| Compound | Symmetry | Case | Method | Result | experiment |
|---|---|---|---|---|---|
| Ga2Al2PSb3 | P3m1 | on the lattice of Ga2Al2PAs3 | HSE06 | calculated E_g (direct) 0.727 eV | - |
| In₃Ga₂AsSb₄ | R3m | uniaxial strain ∥ [0001]: -2.25%, transverse dimensions constant | HISS+SOC | calculated E_g (direct) 0.305 eV; strain energy E_s 5.873 meV/atom; tension-positive uniaxial stress -2.760 GPa | - |
| MgCdSSe | Pmm2 | +1.6% (010) biaxial strain | PBEsol | calculated E_g (direct) 1.545 eV | - |
| AuIrS2 | R-3m | +2% uniaxial strain along [0001] | LDA | calculated E_g (direct) 1.175 eV | - |
| Ba2ZnWO6 | Fm-3m | - | HSE06 | calculated E_g (direct) 4.556 eV | - |
| HgZnSSe | R3m | -1.5% (0001) biaxial strain | r2SCANh | calculated E_g (direct) 0.605 eV; strain energy E_s 3.515 meV/atom; average in-plane normal stress (+ tensile, − compressive) -1.570 GPa | - |
| chalcopyrite BeGeN₂ | - | +1.6% (100) biaxial strain, out-of-plane dimension fixed | HSE06 | calculated E_g (direct) 4.524 eV | unstrained BeGeN2 (Pmc21): band gap = 4.9 eV (powder, diffuse reflectance) |
| CdIn₂GeN₄ | I4̄2m | cell parameters taken from ZnIn₂GeN₄ | HISS+SOC | calculated E_g (direct) 2.265 eV | - |
| CsRbCd2P2 | P4mm | - | HSE06 | calculated E_g (direct) 1.237 eV | - |
| tungstenite (WS₂) | P6₃/mmc | uniaxial strain ∥ [112̄0]: +3%, transverse dimensions constant | HSE06+D3(BJ) | calculated E_g (direct) 2.043 eV | unstrained WS2 (P63/mmc): smallest direct gap = 1.97 eV (spectroscopic ellipsometry) |
| CdHg₂MgTe₄ | I4̄ | - | HSE06 | calculated E_g (direct) 1.153 eV | - |
| BiTeF | P3m1 | - | vdW-DF-cx | calculated E_g (direct) 1.123 eV | - |
| Cu2Ga2Se3S | C2 | at 4 GPa | r²SCAN | calculated E_g (direct) 0.973 eV | CuGaS0.5Se1.5 (alloy, I-42d) at ambient pressure: band gap = 1.87 eV (experimental value quoted from Samanta) |
| BeAg₂SiS₄ | I4̄ | cell parameters taken from BeAg₂GeS₄ | TASK | calculated E_g (direct) 3.672 eV | - |
| emplectite CuBiS₂ | - | - | HSE06 | calculated E_g (direct) 1.479 eV | band gap = 1.65 eV |
| Sc₂TiSnO₇ | Cm | - | RS-DDH | calculated E_g (direct) 6.865 eV | - |
| Cs₂KZrOH₅ | I4mm | - | mBEEF | calculated E_g (direct) 3.041 eV | - |
| In₄GaP₃As₂ | R3m | -1.5% uniaxial deformation along [112̄0] | HSE06 | calculated E_g (direct) 0.662 eV | - |
| BeCdSe₂ | Cm | -2.25% (010) biaxial strain, out-of-plane dimension fixed | HSE06 | calculated E_g (direct) 2.737 eV | - |
| CaPb2WO6 | C2/m | - | DD-r2SCANH | calculated E_g (direct) 4.028 eV | - |
| Rb2AsOF5 | I4mm | +1% biaxial strain in the (110) plane, other dimensions held | HISS | calculated E_g (direct) 6.508 eV | - |
| AsF₄ | P1 | 6 GPa | DD-r2SCANH+SOC | calculated E_g (direct) 8.984 eV | - |
| BiSbSTeSe | Cm | - | B1WC | calculated E_g (direct) 0.707 eV | - |
| Mg5ZnO6 | P4/mmm | at 3 GPa | r2SCAN0 | calculated E_g (direct) 6.942 eV | - |
| hexagonal BN | - | +1.2% uniaxial deformation along [11̄00] | B3PW91 | calculated E_g (direct) 6.261 eV | BN (hexagonal (h-BN), P63/mmc): smallest direct gap = 6.4 eV (film, 300 K, photocurrent spectroscopy) |
| SiSe₂ | P6₃22 | - | DD-PBE0 | calculated E_g (direct) 1.444 eV | - |
| Ga₄AlP₅ | I4̄ | - | mTASK | calculated E_g (direct) 3.269 eV | - |
| K₃H₂F | P3̄m1 | - | HSE06 | calculated E_g (direct) 5.143 eV | - |
| Ag2Au2SnPbO4 | C2 | +1% biaxial strain in the (001) plane | DD-r2SCANH | calculated E_g (direct) 2.067 eV | - |
| NaAgAl₂S₄ | I4̄ | - | vdW-DF3-opt2 | calculated E_g (direct) 2.483 eV | - |
| HfZrO₄ | Cmmm | 9 GPa | HSE06 | calculated E_g (direct) 5.342 eV | - |
| In₅Ga₂P₅As₂ | R3m | 3 GPa | HSE06 | calculated E_g (direct) 1.048 eV | - |